Pd4Ag5 in C2/m, -0.75% biaxial strain in the (001) plane by DFT (PBEsol) -> volume 15.5 Å³/atom
K2Li2HfTe4 in C2/m by DFT (r2SCAN) -> volume 30.1 Å³/atom
chalcopyrite AgGaS₂, +3% uniaxial strain along [100] by MACE-MPA-0+D3(BJ) (machine-learned potential) -> volume 21.3 Å³/atom [expt.: unstrained AgGaS2 (I-42d): volume = 21.15 Å³/atom (diffraction)]
Ti₃MoAl₂ in P4/mmm by PET-OMat-S (machine-learned potential) -> volume 16.2 Å³/atom
Fe₂Cu₄SeS₃ in Cm by DFT (PBEsol) -> volume 13.2 Å³/atom
Cd2Zn3S2Te3 in R3m, +2% biaxial strain in the (0001) plane by PET-OMat-S+D3(BJ) (machine-learned potential) -> volume 27.7 Å³/atom
Ni₂CuPb in Pmmn by PET-OMat-S (machine-learned potential) -> volume 14.3 Å³/atom
ScPd₂Cd in Fm-3m by DFT (r2SCAN) -> volume 17.3 Å³/atom
wurtzite ZnTe by PET-OMAD-S+D3(BJ) (machine-learned potential) -> volume 27.0 Å³/atom [expt.: volume = 27.59 Å³/atom (diffraction)]
TiSiGe in Amm2, -1.5% biaxial strain in the (010) plane by DFT (r2SCAN) -> volume 14.8 Å³/atom
Co₄Mg₃Ge in P4/mmm, at 10 GPa by PET-OMat-S (machine-learned potential) -> volume 12.3 Å³/atom
CaPbZn₂O₂S₂ in P3m1 by LDA+U -> volume 17.3 Å³/atom
CoPt₄Cu₃ in P3m1 by EAM (force field) -> volume 13.0 Å³/atom
Ga2Al4N3As3 in P3m1 by DFT (PBEsol) -> volume 16.2 Å³/atom
GaAl₃BAs₅ in R3m, R3m order with 7% unlike pairs by hybrid DFT (HSE06) -> volume 21.0 Å³/atom
H₂GaCl₅ in P1 by HSE06+D3 -> volume 25.8 Å³/atom
Ba₃BiAs₄ in Immm, +0.75% uniaxial strain along [001] by DFT (PBEsol) -> volume 32.8 Å³/atom
Y₂AuPd₃ in P4mm, +1.5% uniaxial strain along [100] by hybrid DFT (HSE06) -> volume 19.7 Å³/atom
Na2AuCoO4 in Pm by PET-OMat-S+D3(BJ) (machine-learned potential) -> volume 13.8 Å³/atom
Gd₂Rh₃Al in R-3m, at 2.5 GPa by rVV10+U -> volume 18.3 Å³/atom
CdSbP in C2 by DFT (LDA) -> volume 25.0 Å³/atom
CsNa₂SbSe₄ in I-42m, -0.8% uniaxial strain along [100] by mBEEF -> volume 34.7 Å³/atom
NbVSe₄ in Pm by r2SCAN+D3(BJ) -> volume 21.5 Å³/atom
Fe2NiPd in P4/mmm by SCAN+rVV10 -> volume 12.2 Å³/atom
TaWCo₆ in I4mm by SevenNet-0 (machine-learned potential) -> volume 11.9 Å³/atom
PbSiC₃ in R3m by r2SCAN+rVV10 -> volume 12.5 Å³/atom
CuPtCo₂O₄ in P2/c by DFT (r2SCAN) -> volume 10.1 Å³/atom
NaZnP in P-6m2 by r2SCAN+D3(BJ)+SOC -> volume 20.0 Å³/atom
baddeleyite-type TiO2 in P21/c, +3% uniaxial strain along [010] by PET-OMat-S (machine-learned potential) -> volume 10.1 Å³/atom [expt.: unstrained TiO2 (P21/c): volume = 8.68 Å³/atom (diffraction)]
In₂Al₅As₄P₃ in R3m, at 0.5 GPa by hybrid DFT (HSE06) -> volume 23.1 Å³/atom
Bi4SnS4 in C2/m by DFT (r2SCAN) -> volume 30.4 Å³/atom
WCrPd₆ in Pmm2 by DFT (r2SCAN) -> volume 14.8 Å³/atom